Calculated properties

SrMg<sub>2</sub>H<sub>6</sub> (P4/mmm, #123), neutral strontium vacancy defect (Vac<sub>Sr</sub>), periodic cell with 72 atoms by HSE06 → calculated largest eigenvalue gap in the neighborhood of the Fermi level 3.705 eV, calculated HOMO-LUMO gap 0.000 eV
ZnSiO<sub>3</sub> (Pnma, #62) by revM11 → calculated largest eigenvalue gap in the neighborhood of the Fermi level 12.22 eV, calculated HOMO-LUMO gap 12.22 eV
Ca2Ru3O8 (P1) by HSE06 → calculated largest eigenvalue gap in the neighborhood of the Fermi level 1.381 eV, calculated HOMO-LUMO gap 1.381 eV, largest local spin magnetic moment μ<sub>spin</sub> 1.297 μB
ilmenite-type MgGeO<sub>3</sub>, sulfur-on-oxygen substitution (S<sub>O</sub>), 16.7% S substitution by HISS → calculated largest eigenvalue gap in the neighborhood of the Fermi level 5.556 eV, calculated HOMO-LUMO gap 5.556 eV [lab value: undoped MgGeO3 (Pbca): optical gap = 5.68 eV (polycrystal, 295 K, diffuse reflectance)]
WMoS2Se2 (P3m1) by PBEsol → calculated largest eigenvalue gap in the neighborhood of the Fermi level 0.795 eV, calculated HOMO-LUMO gap 0.795 eV [lab value: WMoS2Se2 (alloy, P63/mmc): optical gap = 1.74 eV (nanostructure, UV-Vis absorbance)]
stannite Cu<sub>2</sub>CdSnSe<sub>4</sub> (I-42m, #121) by HSE06 (remark: doubtful) → calculated largest eigenvalue gap in the neighborhood of the Fermi level 0.695 eV [lab value: band gap = 0.89 eV (tetragonal)]
stannite Cu2ZnSiTe4 (I-42m), In substituting for Cu, 1 in 8 by HSE06 → calculated largest eigenvalue gap in the neighborhood of the Fermi level 0.793 eV, calculated HOMO-LUMO gap 0.000 eV [lab value: undoped Cu2ZnSiTe4 (tetragonal, I-42m): band gap = 1.47 eV]
MgSc<sub>2</sub>MoO<sub>6</sub> (R3, #146), bismuth-on-magnesium substitution (Bi<sub>Mg</sub>), 1 out of 4 by B3LYP (remark: doubtful) → calculated largest eigenvalue gap in the neighborhood of the Fermi level 2.062 eV
Ga2Se2Te (I41md) by HSE06 → calculated largest eigenvalue gap in the neighborhood of the Fermi level 2.619 eV, calculated HOMO-LUMO gap 2.619 eV
Ga7Te10 (R32), Au substituting for Ga (site 1 of 3), 1 in 14 by HSE06+SOC → calculated largest eigenvalue gap in the neighborhood of the Fermi level 0.981 eV, largest local spin magnetic moment μ<sub>spin</sub> 0.000 μB
Ba2BiTaO6 (R-3), Re substituting for Ta, 1 in 4 by LDA (remark: doubtful) → calculated largest eigenvalue gap in the neighborhood of the Fermi level 1.196 eV [lab value: Ba2BiTaO6 (R-3): band gap = 3.2 eV (film, 40 nm, optical absorption)]
Mg<sub>2</sub>CdZn<sub>5</sub>O<sub>8</sub> (R3m, #160), neutral magnesium-on-zinc antisite (Mg<sub>Zn</sub>) (site 2 of 5), periodic cell with 48 atoms by HSE06 → calculated largest eigenvalue gap in the neighborhood of the Fermi level 1.824 eV, calculated HOMO-LUMO gap 1.824 eV
GaAlBP<sub>3</sub> (P3m1, #156) by M08-SO → calculated largest eigenvalue gap in the neighborhood of the Fermi level 3.635 eV, calculated HOMO-LUMO gap 3.635 eV
In<sub>8</sub>As<sub>7</sub>Sb (I-42m, #121) by HSE12 → calculated largest eigenvalue gap in the neighborhood of the Fermi level 0.492 eV, calculated HOMO-LUMO gap 0.492 eV
Cs<sub>2</sub>TaSBr<sub>5</sub> (I4mm, #107), iodine-on-bromine substitution (I<sub>Br</sub>) (site 2 of 2), 1 out of 20 by HSE06 → calculated largest eigenvalue gap in the neighborhood of the Fermi level 2.692 eV, calculated HOMO-LUMO gap 2.692 eV
MgV<sub>2</sub>O<sub>6</sub> (C2/m, #12), titanium-on-vanadium substitution (Ti<sub>V</sub>), 1 out of 12 by HSE06 (remark: doubtful: a label or description may not fit the structure that was computed) → calculated largest eigenvalue gap in the neighborhood of the Fermi level 2.455 eV
Pb<sub>7</sub>STe<sub>6</sub> (C2/m, #12), neutral sulfur interstitial (S<sub>i</sub>), periodic cell with 42 atoms by rVV10 → calculated largest eigenvalue gap in the neighborhood of the Fermi level 0.575 eV, calculated HOMO-LUMO gap 0.575 eV
HPb<sub>2</sub>PF<sub>10</sub> (P-1, #2), oxygen-on-fluorine substitution (O<sub>F</sub>) (site 3 of 5), 10% O substitution by r²SCAN → calculated largest eigenvalue gap in the neighborhood of the Fermi level 3.652 eV, calculated HOMO-LUMO gap 0.000 eV
chalcopyrite ZnSiP<sub>2</sub> (I-42d, #122), molybdenum-on-zinc substitution (Mo<sub>Zn</sub>), 1 out of 8 by HISS → calculated largest eigenvalue gap in the neighborhood of the Fermi level 1.383 eV, calculated HOMO-LUMO gap 1.383 eV [lab value: undoped ZnSiP2 (I-42d): band gap = 2.13 eV (77 K, pseudodirect, possibly indirect or defect-related; E perpendicular to c, absorption)]
chalcopyrite-type CuPN<sub>2</sub>, rhodium-on-phosphorus substitution (Rh<sub>P</sub>), 25% Rh substitution by r²SCAN → calculated largest eigenvalue gap in the neighborhood of the Fermi level 0.991 eV, calculated HOMO-LUMO gap 0.204 eV
ZrO<sub>2</sub> (Pca2<sub>1</sub>, #29) by LDA → calculated largest eigenvalue gap in the neighborhood of the Fermi level 3.777 eV, calculated HOMO-LUMO gap 3.777 eV [lab value: ZrO2 (P21/c): band gap = 5.5 eV]
Sn<sub>4</sub>GeS<sub>5</sub>Se<sub>5</sub>, neutral selenium-on-sulfur antisite (Se<sub>S</sub>) (site 4 of 5) in a sheet, periodic cell with 30 atoms by LDA → calculated largest eigenvalue gap in the neighborhood of the Fermi level 0.568 eV, calculated HOMO-LUMO gap 0.568 eV
gunningite (H<sub>2</sub>ZnSO<sub>5</sub>), neutral sulfur vacancy defect (Vac<sub>S</sub>), periodic cell with 36 atoms by r²SCAN → calculated largest eigenvalue gap in the neighborhood of the Fermi level 2.108 eV, calculated HOMO-LUMO gap 1.761 eV
CuHg<sub>2</sub>BSe<sub>4</sub> (I-4, #82), gallium-on-boron substitution (Ga<sub>B</sub>), 1 out of 5 by HISS+SOC → calculated largest eigenvalue gap in the neighborhood of the Fermi level 1.081 eV, calculated HOMO-LUMO gap 1.081 eV